DFT results

orthorhombic Nb3Al5 (space group Fmm2)
functional: MACE-MPA-0 (machine-learned potential)
lowest zone-centre optic mode frequency (negative when imaginary): 91.93 1/cm

monoclinic ordered Sr0.5Ca0.5N2 (space group C2), uniaxial [010] strain of +1%
functional: r2SCAN meta-GGA
lowest zone-centre optic mode frequency (negative when imaginary): 142.8 1/cm

tetragonal AgHf2Ti (space group P4/mmm)
functional: HSE06 hybrid DFT
lowest zone-centre optic mode frequency (negative when imaginary): 92.64 1/cm

monoclinic MgMoO4 (space group C2/c)
functional: r2SCAN meta-GGA
lowest zone-centre optic mode frequency (negative when imaginary): -142.9 1/cm
one-third of the trace of the high-frequency dielectric tensor: 4.208
n_∞ (orientational average): 2.051
experiment: MgMoO4 (C2/m): refractive index 1.82 (powder, at 589 nm, least principal value, grain immersion in white light)

ZnV2O6 (space group Amm2), -1% biaxial strain in the (001) plane
functional: r2SCAN meta-GGA
lowest zone-centre optic mode frequency (negative when imaginary): 45.88 1/cm
one-third of the trace of the high-frequency dielectric tensor: 3.812
n_∞ (orientational average): 1.952

monoclinic Tl2In3P3S3 (space group Pm)
functional: r2SCAN meta-GGA
lowest zone-centre optic mode frequency (negative when imaginary): 24.07 1/cm

orthorhombic La2ZnIn (space group Pmm2)
functional: GGA-PBEsol
lowest zone-centre optic mode frequency (negative when imaginary): 47.13 1/cm

tetragonal ZrGeO4 (space group I41/a)
functional: GGA-PBEsol
lowest zone-centre optic mode frequency (negative when imaginary): 159.3 1/cm
mean phonon thermal conductivity κ_ph at a temperature of 300 K: 11.40 W/m-K
basal-plane (⊥ c) lattice thermal conductivity at T = 300 K: 12.93 W/m-K
κ_L along the c axis at 300 K: 8.343 W/m-K
orientation-averaged phonon thermal conductivity at 300 K for isotopically pure material: 11.62 W/m-K